DFT results

The (11-20) surface of LiNbO3-type ZnSnO3 (space group R3c) (8.0 Å film) was studied in DFT-LDA, where its ionization potential equals 7.03 eV.
Within DFT (PBE), the (11-20) surface of LiCl (space group P63mc) (7.9 Å film) is found to have an ionization potential of 7.60 eV.
A (100) slab of SiGe (space group Pmma) (7.9 Å thick hydrogen-passivated film) was studied in DFT (PBE), where its ionization potential equals 4.63 eV.
A (001) slab of KSbS2 (space group C2/c) (11.7 Å thick film) was studied in PBE0@PBE, where its ionization potential equals 5.53 eV.
Within HSEsol, a 2D sheet of Sb2S3 (space group R-3m) (2-layer-thick film) is found to have an ionization potential of 6.05 eV.
Within PBE+D3(BJ), a 2D sheet of 3R-WS2 (space group R3m) (3-layer-thick film) (remark: doubtful) is found to have an ionization potential of 5.03 eV. As measured, WS2 (R3m) has an ionisation energy of 5.74 eV (film, 1 layer).
A (11-20) slab of GaAlAsSb (space group P3m1) (8.4 Å thick film) was studied in DFT (PBE), where its ionization potential equals 5.00 eV.
The (10-10) surface of wurtzite GaP (space group P63mc) (6.6 Å film) was studied in DFT (PBEsol), where its ionization potential equals 5.30 eV. In the lab, GaP (F-43m) shows an ionisation energy of 6.01 eV.
The (11-20) surface of MgZnSe2 (space group R3m) (12.2 Å film) was studied in DFT (PBEsol), where its ionization potential equals 5.93 eV.
Within DFT (PBE), a (100) slab of Pb5Se4Te (space group C2/m) (18.9 Å thick film) is found to have an ionization potential of 4.38 eV.
The (11-20) surface of InGaN2 (space group P3m1) (10.1 Å film) was studied in DFT-LDA, where its ionization potential equals 5.72 eV.
Within PBE+D3(BJ), a 2D sheet of PtNiO4 (space group C2/m) (2-layer-thick film) is found to have an ionization potential of 7.28 eV.
Within PW91, a (111) slab of vacancy-ordered double perovskite K2PtBr6 (5.8 Å thick film) is found to have an ionization potential of 6.28 eV.
A (110) slab of zircon-type LuVO4 (space group I4_1/amd) (7.5 Å thick film) was studied in r2SCAN+rVV10, where its ionization potential equals 7.88 eV.
Within HSE06@PBE, a (11-20) slab of GeSi3 (space group R3m) (7.8 Å thick hydrogen-passivated film) is found to have an ionization potential of 5.02 eV.
Within DFT (PBEsol), a (001) slab of theta-Al2O3 (space group C2/m) (10.9 Å thick film) is found to have an ionization potential of 6.68 eV.